crystal & symmetry & case & method & remark & static dielectric constant ε$_0$ & experimental value \\
\hline
B1 Bi1 Ca3 O3 & P6$_3$/mmc, no. 194 & in the Ca$_3$BSbO$_3$ lattice & r2SCAN meta-GGA & - & 12.5 & - \\
K2 S3 Se1 Ta2 & P3m1, no. 156 & - & r2SCAN meta-GGA & doubtful & 11.4 & - \\
Ca3AsBr3 & Pm-3m & - & DFT (PBEsol) & - & 11.1 & - \\
SrClBr & R-3m & -1% biaxial strain in the (11-20) plane & DFT (PBEsol) & - & 8.0 & - \\
Ba4 Cl5 P1 & Immm, no. 71 & - & DFT (PBEsol) & - & 10.3 & - \\
K3 S2 Sc3 Se1 Te3 & Cm, no. 8 & - & DFT (PBEsol) & doubtful & 16.5 & - \\
In1 N3 W1 & R3c, no. 161 & - & DFT (PBEsol) & - & 39.6 & - \\
GaSbO4 & C2/m & on the lattice of ScSbO4 & DFT (PBEsol) & doubtful & 16.0 & - \\
Cs5 F2 H3 & C2/m, no. 12 & - & DFT (PBEsol) & - & 10.0 & - \\
ZnO (zinc oxide) & I4/m, no. 87 & - & DFT (PBEsol) & doubtful & 8.0 & ZnO (P63mc): static permittivity = 8.33 \\
Ba1 O6 Sr5 & P$\bar{6}$2m, no. 189 & - & DFT (PBEsol) & - & 16.5 & - \\
ScAlO$_3$ (scandium aluminate) & P2$_1$/m, no. 11 & - & DFT (PBEsol) & - & 10.2 & - \\
LiNbOsPb & F-43m & - & DFT (PBEsol) & - & 49.5 & - \\
Rb2CdZn2O4 & C2/m & - & DFT (PBEsol) & doubtful & 12.9 & - \\
H6 Ir1 La1 & R$\bar{3}$m, no. 166 & (11$\bar{2}$0)-plane biaxial strain: -2.4% & r2SCAN+D3(BJ) & - & 22.7 & - \\
Mg1 Se1 Te2 Zn2 & Imm2, no. 44 & - & r2SCAN meta-GGA & - & 9.1 & - \\
Cs3 H2 I1 & P$\bar{3}$m1, no. 164 & - & r2SCAN meta-GGA & - & 7.5 & - \\
Na1 Rb1 Se1 & P4/nmm, no. 129 & - & r2SCAN meta-GGA & - & 7.7 & - \\
ZrMo2O8 & Pmn21 & -1% uniaxial strain along [010] & DFT (PBEsol) & - & 12.5 & - \\
Cd1 N6 & C2, no. 5 & ε_[100] = +1.2%, uniaxial & r2SCAN meta-GGA & - & 8.2 & - \\
Ba2 Mg2 S3 Se1 & Pmm2, no. 25 & ε_[001] = +1%, uniaxial & r2SCAN meta-GGA & - & 13.1 & - \\
Ruddlesden-Popper strontium orthotitanate & I4/mmm, no. 139 & under +2.4% shear between [110] and [001] & r2SCAN meta-GGA & - & 59.3 & unstrained Sr2TiO4 (Ruddlesden-Popper n=1, I4/mmm): static permittivity = 37.4 (ceramic, 300 K, dielectric measurement) \\
GeO$_2$ (germanium dioxide) & I$\bar{4}$2d, no. 122 & - & r2SCAN meta-GGA & - & 4.9 & GeO2 (phase not stated): static permittivity = 7.44 (in the basal plane, 298 K, infrared) \\
fergusonite lanthanum niobate & - & ε_[001] = +1.6%, uniaxial & r2SCAN meta-GGA & - & 19.2 & unstrained LaNbO4 (C2/c): static permittivity = 19.3 (microwave dielectric ceramic) \\
Bi1 F6 Tl1 & R$\bar{3}$, no. 148 & (10$\bar{1}$0)-plane biaxial strain: -1.2% & r2SCAN meta-GGA & - & 10.9 & - \\
Cd1 Na2 S2 Se2 Sn1 & C2, no. 5 & - & DFT (PBEsol) & - & 8.5 & - \\
Cl6 Li1 Rb2 Tl1 & Fm$\bar{3}$m, no. 225 & - & r2SCAN+D4 & - & 13.3 & - \\
In4 Mg1 O8 Zn1 & R3m, no. 160 & - & DFT (PBEsol) & doubtful & 11.3 & - \\
ilmenite CdSnO3 & R-3 & +1.2% biaxial strain in the (10-10) plane & r2SCAN meta-GGA & - & 12.0 & - \\
Ba3SiO5 & I4/mcm & - & DFT (PBEsol) & - & 28.2 & - \\
Ge1 Mg3 Se4 & I$\bar{4}$2m, no. 121 & in the Mg$_3$SnSe$_4$ lattice & DFT (PBEsol) & - & 10.3 & - \\
Cs2K2SSe & R3m & - & r2SCAN meta-GGA & - & 6.7 & - \\